Calculated properties

With r²SCAN+rVV10, we obtain for Hf$_{2}$NbN$_{3}$ (hafnium niobium nitride) (P$\bar{3}$m1) (under uniaxial strain of +3% in the [0001] direction) a D(E) averaged from about 0.2 eV below to about 0.2 eV above E$_{F}$ of 0.315 states/eV per atom.

With DFT-PBE, we obtain for Zn2GaSi (Fm-3m) (at 4 GPa) a mean atomic volume of 16 Å³/atom.

With DFT (LDA), we obtain for CuBiTeO (P4/nmm) (remark: doubtful) a D(E) averaged from about 0.2 eV below to about 0.2 eV above E$_{F}$ of 0.082 states/eV per atom.

With DFT-PBEsol, we obtain for orthorhombic ordered In₀.₂₅Ga₀.₂₅Al₀.₅Sb (#25) a unit-cell edge length a of 4.415 Å, a lattice parameter b of 8.845 Å, a unit-cell parameter c of 6.216 Å, a ρ$_{calc}$ of 4.963 g/cm³, an average nearest-neighbour interatomic distance of 2.676 Å and a minimum first-shell distance around Sb of 2.644 Å.

With DFT-PBEsol, we obtain for PbCdSeTe (R3m) (+0.8% uniaxial strain along [0001]) a lowest optical-branch frequency at the BZ center (negative for an imaginary mode) of 58.41 cm-1.

Calculations on In$_{3}$NPAs (P3m1) with DFT (LDA) yield a ρ$_{calc}$ of 5.806 g/cm³, an average nearest-neighbour interatomic distance of 2.356 Å, a unit-cell edge length a of 3.941 Å, a unit-cell parameter c of 9.873 Å and a mean distance between the In site and its first-shell neighbors of 2.429 Å.

With MACE-MPA-0 (machine-learned potential), we obtain for AgCu$_{2}$Ga intermetallic (P4/mmm) (+3% biaxial strain in (001), no Poisson relaxation) (remark: doubtful: it relaxed to a cell whose proportions differ from the given one's by over 8%) an elastic strain energy of 14.85 meV atom⁻¹ and a mean biaxial stress (tension positive) of 5.095 GPa.

Calculations on a sheet of Hf2SnS6 with DFT-PBEsol yield an electron affinity (EA) of 5.5 eV.

Calculations on Sr3Ru2O5Br2 (I4/mmm) (+1.5% biaxial strain in the (001) plane) with DFT-PBEsol yield a unit-cell edge length a of 4.022 Å, a unit-cell parameter c of 24.73 Å, a ρ$_{calc}$ of 5.849 g/cm³, an average nearest-neighbour interatomic distance of 2.316 Å, a minimum first-shell distance around Sr of 2.515 Å and a longest Sr bond length in the first coordination shell of 2.931 Å.

Calculations on ZrNbN$_{2}$ (zirconium niobium nitride) (Imma) with DFT-PBEsol yield a ΔH$_{f}$ of -1.6 eV/atom.

Calculations on spinel MgGa2O4 (Fd-3m) (+1.5% biaxial strain in the (001) plane) with DFT (LDA) yield a mean atomic volume of 10 Å³/atom.

With DFT-r2SCAN, we obtain for W$_{5}$Mo$_{2}$N$_{7}$ (tungsten molybdenum nitride) (P$\bar{6}$m2) (under uniaxial strain of +1% in the [0001] direction) a D(E) averaged from about 0.4 eV below to about 0.4 eV above E$_{F}$ of 0.516 states/eV per atom, an elastic strain energy of 1.486 meV atom⁻¹ and a uniaxial stress (tension positive) of 4.790 GPa.

With DFT-PBE, we obtain for Au3Pd (Pmmn) a D(E) averaged from about 0.2 eV below to about 0.2 eV above E$_{F}$ of 0.296 states/eV per atom.

With DFT-PBE, we obtain for TaNb$_{2}$C$_{3}$ (tantalum niobium carbide) (Immm) a D(E) averaged from about 0.2 eV below to about 0.2 eV above E$_{F}$ of 0.340 states/eV per atom, a direction-averaged Drude plasma frequency of 7.063 eV and a direction-averaged ρλ of 8.073 10⁻¹⁶ Ω m².

With SevenNet-0 (machine-learned potential), we obtain for bcc elemental bismuth a C$_{11}$ of 50.77 GPa, a C$_{12}$ of 52.46 GPa and a C$_{44}$ of 9.82 GPa.

Calculations on Al3NP2 (P3m1) (on the lattice of Ga3NP2) with PET-OMat-S (machine-learned potential) yield a polycrystalline shear modulus in the Voigt-Reuss-Hill approximation of 42.99 GPa, an E$_{Hill}$ of 110.1 GPa, a C$_{11}$ of 131.3 GPa, a C$_{12}$ of 57.58 GPa, a C$_{13}$ of 46.30 GPa and a C$_{33}$ of 197.3 GPa.

With PBE+U, we obtain for CuGaO$_{2}$ (copper(I) gallium oxide) (P3m1) a net spin moment of 0.0 μ_B/atom.

With DFT-PBEsol, we obtain for NbN (niobium(III) nitride) (P6$_{3}$mc) a mean atomic volume of 13 Å³/atom. Experimentally, NbN (Fm-3m) has a volume of 10.52 Å³/atom (diffraction).

Calculations on Nb$_{2}$CSn MAX phase with SevenNet-0 (machine-learned potential) yield a ΔH$_{f}$ of -0.5 eV/atom.

With DFT-PBEsol, we obtain for TiVSi$_{4}$ (titanium vanadium silicide) (F222) (+2% biaxial strain in (100), no Poisson relaxation) a theoretical energy band gap of 0.0 eV.

With DFT-PBEsol, we obtain for AgNiCu$_{2}$Al$_{4}$ intermetallic (Pmmm) a ρ$_{calc}$ of 6.241 g/cm³, an average nearest-neighbour interatomic distance of 2.554 Å, a unit-cell edge length a of 3.020 Å, a lattice parameter b of 5.706 Å, a unit-cell parameter c of 6.200 Å and a ⟨d⟩ from the Ag site to its 14 NNs of 2.809 Å.

Calculations on In$_{2}$Ga$_{3}$YN$_{6}$ (indium gallium yttrium nitride) (P3m1) with PET-OMAD-S (machine-learned potential) yield a lowest optical-branch frequency at the BZ center (negative for an imaginary mode) of 28.92 cm-1.

With GW (G₀W₀@PBE), we obtain for InGa$_{4}$AlN$_{6}$ (indium gallium aluminum nitride) (P3m1) a theoretical energy band gap of 2.0 eV.

With PET-OMat-S (machine-learned potential), we obtain for Sr$_{2}$ZrSnO$_{6}$ (strontium zirconium tin oxide) (I4/m) (under biaxial strain of +2% in the (110) plane) an elastic strain energy of 10.38 meV atom⁻¹ and a mean biaxial stress (tension positive) of 5.780 GPa.

Calculations on scrutinyite-type tin(IV) oxide with DFT-HSE06 yield a theoretical energy band gap of 3.0 eV. When SnO2 (Pbcn) is measured, the band gap is 3.74 eV (film, optical transmission).

With DFT-PBE, we obtain for CoPt$_{2}$Cu intermetallic (Pmmm) a D(E) averaged from about 0.2 eV below to about 0.2 eV above E$_{F}$ of 0.907 states/eV per atom, a Fermi-surface average of v$_{F}$ of 3.385 10⁵ m/s, a near-E$_{F}$ spin polarization of -57.76 %, a largest single-site spin moment (m$_{max}$) of 2.000 Bohr magnetons, a direction-averaged Drude plasma frequency of 6.129 eV and a direction-averaged ρλ of 7.648 10⁻¹⁶ Ω m².

With DFT-PBE, we obtain for TiCrC$_{2}$ (titanium chromium carbide) (R$\bar{3}$m) (uniaxial ε_[11$\bar{2}$0] = +3%, ε$_{⊥}$ = 0) (remark: doubtful) an average nearest-neighbour interatomic distance of 2.076 Å, a minimum first-shell distance around Cr of 2.056 Å and a longest Cr bond length in the first coordination shell of 2.093 Å.

Calculations on ordered WSe$_{0.75}$Te$_{1.25}$ (P3m1) (under biaxial strain of +0.8% in the (0001) plane) with DFT-PBE yield a hole conductivity effective mass (directional harmonic mean) of 1.259 m_e.

Calculations on Ru$_{2}$IrNi intermetallic (P2/m) (at 5 GPa) with DFT (LDA) yield a mean atomic volume of 13 Å³/atom.

Calculations on monoclinic calcium hafnium ruthenium oxide Ca₂HfRuO₆ (C2/m) with vdW-DF2 yield a net spin moment of 0.2 μ_B/atom.

Calculations on tetragonal perovskite lead(II) titanate (+2% biaxial strain in (110), no Poisson relaxation) with mBJ yield a hole conductivity effective mass (directional harmonic mean) of 0.635 m_e.

With DFT-PBE, we obtain for Bi$_{2}$FeAlO$_{6}$ (bismuth iron aluminum oxide) (R3) (under biaxial strain of +0.75% in the (0001) plane) (remark: doubtful) a hole conductivity effective mass (directional harmonic mean) of 5.518 m_e.